DFT results

| Compound | Space group | Case | Method | Remark | Result | lab value |
|---|---|---|---|---|---|---|
| CoCaS2O8 | C2/m | neutral hydrogen at an interstitial site (H_i), 36-atom cell | DFT-HSE06 | - | calculated energy of the lowest unoccupied state relative to the highest occupied state 0.242 eV; net spin magnetic moment per cell 8 Bohr magnetons; highest spin magnetic moment among all atomic sites 2.717 Bohr magnetons | - |
| Au8Ag | I4/mmm | (110) surface, 18.3 Å film | DFT-r2SCAN | - | calculated band-gap energy 0.00 eV | - |
| GdBaO3 | R-3c | - | DFT-PBEsol | - | ΔHf -2.82 eV atom⁻¹ | - |
| MoTiZr2Se8 | C2/m | isolated sheet, 1 layer | rVV10 | - | work function φ 5.32 eV | - |
| Ca3Zn4 | Immm | (010) surface, 11.1 Å film | DFT-PBEsol | - | electronic density of states near the Fermi level (within about 0.2 eV) 0.702 states/eV per atom | - |
| In5P4As | I-4 | neutral In vacancy (next to 1 As and 3 P), 30-atom cell | DFT-HSE06 | doubtful: the k-mesh, or the interpolation on it, may be too coarse | calculated largest eigenvalue gap in the neighborhood of the Fermi level 0.458 eV; net spin magnetic moment per cell 3 Bohr magnetons; highest spin magnetic moment among all atomic sites 0.291 Bohr magnetons | - |
| GeF2 | P212121 | Sn substituting for Ge, 6.25% Sn | r2SCAN+rVV10 | - | unit-cell parameter a 4.491 Å; b lattice parameter 5.124 Å; unit-cell edge length c 8.021 Å; mean dopant–neighbour distance over the 2 closest atoms 2.122 Å; relative change in mean atomic volume 0.893 % | - |
| Pd3AuSb8 | R-3 | (0001) surface, 7.5 Å film | DFT-PBEsol | - | surface energy per unit area 1.01 J m⁻² | - |
| IrFeHf2 | P4/mmm | neutral iron-on-iridium antisite (Fe_Ir), 32-atom cell | DFT-r2SCAN | - | electronic density of states near the Fermi level (within about 0.4 eV) 0.573 states/eV per atom; near-EF spin polarization 12.63 %; highest spin magnetic moment among all atomic sites 1.610 Bohr magnetons | - |
| NiRu | P3m1 | (11-20) face, 6.6 Å film | DFT-PBEsol | - | electronic density of states near the Fermi level (within about 0.2 eV) 1.742 states/eV per atom | - |
| FeCo11Ni3Cu3 | P3 | far pair | v2-sregTM | - | electronic density of states near the Fermi level (within about 0.4 eV) 0.844 states/eV per atom; near-EF spin polarization -62.60 %; net spin magnetic moment per cell 45.55 Bohr magnetons; highest spin magnetic moment among all atomic sites 2.620 Bohr magnetons | - |
| chalcopyrite CdSiAs2 | I-42d | Sn substituting for Cd, 1 in 8 | DFT-r2SCAN | doubtful | net spin magnetic moment per cell 0.296 Bohr magnetons; highest spin magnetic moment among all atomic sites 0.047 Bohr magnetons | - |
| Ca6S5 | C2/m | (010) face, 6.0 Å film | DFT-HSE06 | - | electron affinity (EA) 2.34 eV | - |
| GaNi2La2 | C2/c | - | MACE-MPA-0 (machine-learned potential) | - | ΔHf -0.49 eV atom⁻¹ | - |
| Co3La3Sb | P63/m | - | DFT-HSE06 | doubtful: it includes the strain energy of another functional's geometry | ΔHf -0.37 eV atom⁻¹ | - |
| TaMoW2Se8 | Pmm2 | - | MACE-MPA-0 (machine-learned potential) | doubtful: it includes the strain energy of another functional's geometry | TaW3Se8–TaMo3Se8 mixing energy (Pmm2 endmembers as reference) -1.469 meV/atom | - |
| Zn6AgAu8 | R-3 | (0001) face, 10.6 Å film | DFT-HSE06 | - | calculated band-gap energy 0.00 eV | - |
| Ti5Se4 | I4/m | - | LAK | - | electronic density of states near the Fermi level (within about 0.4 eV) 0.730 states/eV per atom | - |
| AlNi2Mg | Fm-3m | - | DFT-HSE06 | doubtful: it includes the strain energy of another functional's geometry | ΔHf -0.44 eV atom⁻¹ | - |
| 2H-gold | - | - | DFT-r2SCAN | - | unit-cell parameter a 2.899 Å; unit-cell edge length c 4.847 Å; density 18.54 g/cm³; mean distance to the closest neighbouring atom 2.899 Å; separation of the closest pair of atoms 2.899 Å | a = 2.9, c = 4.88 Å (diffraction); Au (ccp, Fm-3m): density = 19.32 g/cm³ (293 K) |
| AlLiRb2H6 | Fm-3m | - | MACE-MPA-0 (machine-learned potential) | - | ΔHf -0.30 eV atom⁻¹ | - |
| PtSnGe | F-43m | (110) face, 8.8 Å film | DFT-r2SCAN | - | surface energy per unit area 0.67 J m⁻² | - |
| Fe15Pd | Pm-3m | neutral Fe vacancy (site 2 of 4), 32-atom cell, Fe-rich | PET-OMat-S (machine-learned potential) | - | ΔEf 2.06 eV | - |
| Y2CSe | P63/mmc | Cl substituting for Se, 1 in 8 | DFT-r2SCAN | - | unit-cell parameter a 3.751 Å; unit-cell edge length c 13.27 Å; mean dopant–neighbour distance over the 6 closest atoms 2.983 Å; relative change in mean atomic volume -0.611 % | - |
| ordered In0.4Ga0.6P0.8As0.2 | Cm | neutral indium vacancy defect (Vac_In) (next to 4 P), 30-atom cell, from the pure elements | WC | doubtful: it includes the strain energy of another functional's geometry | ΔEf 3.81 eV | - |
| VTiO4 | Pmma | (110) face, 4.0 Å film | WC | - | electronic density of states near the Fermi level (within about 0.2 eV) 0.312 states/eV per atom; near-EF spin polarization 57.96 %; highest spin magnetic moment among all atomic sites 0.887 Bohr magnetons | - |
| BiRuSb | P21/c | - | DFT-r2SCAN | - | separation of the closest pair of atoms 2.638 Å | - |
| Pd3CaS4 | Pm-3n | neutral calcium vacancy defect (Vac_Ca), 32-atom cell, from the pure elements | LAK | doubtful: it includes the strain energy of another functional's geometry | ΔEf 6.61 eV | - |
| ordered AlP0.25As0.75 | R3m | neutral phosphorus-on-arsenic antisite (P_As) (site 1 of 3), 32-atom cell, from the pure elements | DFT-r2SCAN | - | ΔEf -0.21 eV | - |
| calcium molybdate (CaMoO4) | P4/nbm | - | DFT-PBEsol | doubtful | harmonic mean of the directional hole effective masses 1.930 m_0 | - |
| ordered NbTe0.5Se2.5 | Pm | - | rev-vdW-DF2 | - | electronic density of states near the Fermi level (within about 0.4 eV) 0.391 states/eV per atom | - |
| Al3PAs2 | Imm2 | - | DFT-PBEsol | - | average electronic part of the relative permittivity 9.120; static refractive index n(0) averaged over directions 3.020 | - |